PET-MAD-S 1.6 (machine-learned potential) run on Zr₂TiN (Immm) finished: isotropic shear modulus μ (Hill approximation) = 76.54 GPa, Hill-averaged Young's modulus = 189.8 GPa, ν_VRH = 0.240, aggregate compressional wave velocity V_P = 6.135 km/s, polycrystalline transverse sound velocity = 3.589 km/s, θ_D^el = 460.2 K
PET-MAD-S 1.6 (machine-learned potential) run on CdBeSSe (R3m) finished: isotropic shear modulus μ (Hill approximation) = 25.79 GPa, Hill-averaged Young's modulus = 67.86 GPa, elastic stiffness constant C11 = 84.70 GPa, elastic stiffness constant C12 = 39.52 GPa, elastic stiffness constant C13 = 42.30 GPa, elastic stiffness constant C33 = 153.5 GPa
PET-OMat-S (machine-learned potential) run on Ti2MoZr6N3 (C2/m) finished: isotropic shear modulus μ (Hill approximation) = 55.42 GPa, Hill-averaged Young's modulus = 146.0 GPa, highest Γ-point phonon frequency of the simulation cell = 645.9 1/cm, formation energy referenced to the Immm phases of MoZr₂N and TiZr₂N = -12.29 meV atom⁻¹, ν_VRH = 0.317, aggregate compressional wave velocity V_P = 5.684 km/s
DFT (PBEsol) run on Ga2B3P5 (Imm2) finished: isotropic shear modulus μ (Hill approximation) = 93.49 GPa, Hill-averaged Young's modulus = 223.6 GPa, ν_VRH = 0.196, calculated Vickers hardness (empirical relation) = 14.12 GPa, aggregate compressional wave velocity V_P = 8.130 km/s, polycrystalline transverse sound velocity = 5.000 km/s
PET-MAD-S 1.6 (machine-learned potential) run on CaLa2SbN (P4/mmm) finished: isotropic shear modulus μ (Hill approximation) = 35.64 GPa, Hill-averaged Young's modulus = 90.41 GPa, elastic stiffness constant C11 = 120.2 GPa, elastic stiffness constant C12 = 33.40 GPa, elastic stiffness constant C13 = 43.76 GPa, elastic stiffness constant C33 = 103.2 GPa
DFT (PBEsol) run on IrRuSc₂ (P4/mmm) finished: isotropic shear modulus μ (Hill approximation) = 77.24 GPa, Hill-averaged Young's modulus = 201.2 GPa, elastic stiffness constant C11 = 286.7 GPa, elastic stiffness constant C12 = 111.8 GPa, elastic stiffness constant C13 = 110.9 GPa, elastic stiffness constant C33 = 288.5 GPa
SevenNet-0 (machine-learned potential) run on Mg2Sc3TiC2Sn2 (Fmmm) finished: isotropic shear modulus μ (Hill approximation) = 43.18 GPa, Hill-averaged Young's modulus = 114.6 GPa, highest Γ-point phonon frequency of the simulation cell = 569.9 1/cm, formation energy referenced to the P4/mmm phases of MgSc₂CSn and MgTi₂CSn = 0.015 meV atom⁻¹, ν_VRH = 0.327, aggregate compressional wave velocity V_P = 6.009 km/s
PET-OMat-S+D3(BJ) (machine-learned potential) run on I₈BrCl₃ (P1) finished: isotropic shear modulus μ (Hill approximation) = 4.22 GPa, Hill-averaged Young's modulus = 10.99 GPa, highest Γ-point phonon frequency of the simulation cell = 250.8 1/cm, formation energy referenced to the C2 phases of I₂Br and I₂Cl = 0.433 meV atom⁻¹, ν_VRH = 0.301
PET-OMAD-S (machine-learned potential) run on NiGe (nickel germanide) (P2₁3) finished: isotropic shear modulus μ (Hill approximation) = 28.44 GPa, Hill-averaged Young's modulus = 80.03 GPa, elastic stiffness constant C11 = 177.1 GPa, elastic stiffness constant C12 = 127.2 GPa, elastic stiffness constant C44 = 31.02 GPa, ν_VRH = 0.407
DFT-LDA run on InAgLaAl (F-43m) finished: isotropic shear modulus μ (Hill approximation) = 2.76 GPa, Hill-averaged Young's modulus = 8.18 GPa, elastic stiffness constant C11 = 89.61 GPa, elastic stiffness constant C12 = 67.36 GPa, elastic stiffness constant C44 = 0.48 GPa, ν_VRH = 0.482
PET-OMAD-S (machine-learned potential) run on antifluorite magnesium germanide finished: isotropic shear modulus μ (Hill approximation) = 35.30 GPa, Hill-averaged Young's modulus = 85.24 GPa, elastic stiffness constant C11 = 95.55 GPa, elastic stiffness constant C12 = 25.04 GPa, elastic stiffness constant C44 = 35.34 GPa, ν_VRH = 0.207; vs lab value: shear modulus 46.8 GPa (Voigt average from measured stiffnesses), C11 118 GPa (single crystal, 298 K, adiabatic), C12 23 GPa (sound velocities), C44 47 GPa (single crystal, 298 K, adiabatic)
DFT (PBEsol) run on KRbS (F-43m) finished: isotropic shear modulus μ (Hill approximation) = 8.44 GPa, Hill-averaged Young's modulus = 22.01 GPa, elastic stiffness constant C11 = 33.39 GPa, elastic stiffness constant C12 = 11.47 GPa, elastic stiffness constant C44 = 7.07 GPa
PET-MAD-S 1.6 (machine-learned potential) run on Zn₂Be₂STe₃ (Pmm2) finished: isotropic shear modulus μ (Hill approximation) = 34.32 GPa, Hill-averaged Young's modulus = 85.78 GPa, ν_VRH = 0.250, aggregate compressional wave velocity V_P = 4.515 km/s, polycrystalline transverse sound velocity = 2.608 km/s, θ_D^el = 302.3 K
SevenNet-0 (machine-learned potential) run on AlPt2In (Cmcm) finished: isotropic shear modulus μ (Hill approximation) = 27.29 GPa, Hill-averaged Young's modulus = 76.41 GPa, ν_VRH = 0.400, aggregate compressional wave velocity V_P = 3.642 km/s, polycrystalline transverse sound velocity = 1.488 km/s, θ_D^el = 191.7 K
MACE-MPA-0+D3(BJ) (machine-learned potential) run on RhClBr₂ (C2/m) finished: isotropic shear modulus μ (Hill approximation) = 14.41 GPa, Hill-averaged Young's modulus = 37.04 GPa, highest Γ-point phonon frequency of the simulation cell = 275.9 1/cm, ν_VRH = 0.286
PET-OMat-S (machine-learned potential) run on Ni₃Nb₂Mg (P4/mmm) finished: isotropic shear modulus μ (Hill approximation) = 55.77 GPa, Hill-averaged Young's modulus = 147.4 GPa, elastic stiffness constant C11 = 218.5 GPa, elastic stiffness constant C12 = 80.94 GPa, elastic stiffness constant C13 = 114.8 GPa, elastic stiffness constant C33 = 182.9 GPa
PET-MAD-S 1.6+D3(BJ) (machine-learned potential) run on Hf₄N₄At₃Br (Fmm2) finished: isotropic shear modulus μ (Hill approximation) = 28.65 GPa, Hill-averaged Young's modulus = 70.27 GPa, highest Γ-point phonon frequency of the simulation cell = 768.2 1/cm, formation energy referenced to the Pmmn phases of HfNAt and HfNBr = 5.597 meV atom⁻¹, ν_VRH = 0.226
DFT-LDA run on NaLiSrSiO4 (I-4) finished: isotropic shear modulus μ (Hill approximation) = 51.10 GPa, Hill-averaged Young's modulus = 131.0 GPa, highest Γ-point phonon frequency of the simulation cell = 867.8 1/cm, formation energy referenced to the I-42m phases of Li₂SrSiO₄ and Na₂SrSiO₄ = -17.29 meV atom⁻¹, ν_VRH = 0.282, aggregate compressional wave velocity V_P = 6.643 km/s
MACE-MPA-0 (machine-learned potential) run on NiIrMo₂ (Pmmm) finished: isotropic shear modulus μ (Hill approximation) = 115.9 GPa, Hill-averaged Young's modulus = 304.3 GPa, ν_VRH = 0.312, aggregate compressional wave velocity V_P = 5.694 km/s, polycrystalline transverse sound velocity = 2.974 km/s, θ_D^el = 410.8 K
PET-OMAD-S (machine-learned potential) run on marcasite FeTe2 (Pnnm), at 3 GPa finished: isotropic shear modulus μ (Hill approximation) = 70.70 GPa, Hill-averaged Young's modulus = 176.5 GPa, ν_VRH = 0.248, aggregate compressional wave velocity V_P = 4.957 km/s, polycrystalline transverse sound velocity = 2.869 km/s, θ_D^el = 349.0 K
PET-OMAD-S (machine-learned potential) run on Mg2AuAg (I-4m2) finished: isotropic shear modulus μ (Hill approximation) = 34.06 GPa, Hill-averaged Young's modulus = 89.28 GPa, ΔE relative to Fm-3m = 49.28 meV atom⁻¹, ν_VRH = 0.311
r2SCAN meta-GGA run on CoFe₃Ce₂P₄ (C222) finished: isotropic shear modulus μ (Hill approximation) = 93.26 GPa, Hill-averaged Young's modulus = 230.1 GPa, highest Γ-point phonon frequency of the simulation cell = 442.2 1/cm, ν_VRH = 0.234, aggregate compressional wave velocity V_P = 6.165 km/s, polycrystalline transverse sound velocity = 3.635 km/s
DFT (PBEsol) run on CaMgW2O8 (I-4) (remark: doubtful: the cell is unstable against strain in DFT) finished: isotropic shear modulus μ (Hill approximation) = 13.58 GPa, Hill-averaged Young's modulus = 38.78 GPa, ν_VRH = 0.428, aggregate compressional wave velocity V_P = 4.051 km/s, polycrystalline transverse sound velocity = 1.440 km/s, θ_D^el = 213.8 K
PET-OMAD-S (machine-learned potential) run on LaPtP (P-6m2) finished: isotropic shear modulus μ (Hill approximation) = 54.46 GPa, Hill-averaged Young's modulus = 142.6 GPa, elastic stiffness constant C11 = 229.5 GPa, elastic stiffness constant C12 = 113.1 GPa, elastic stiffness constant C13 = 80.58 GPa, elastic stiffness constant C33 = 151.8 GPa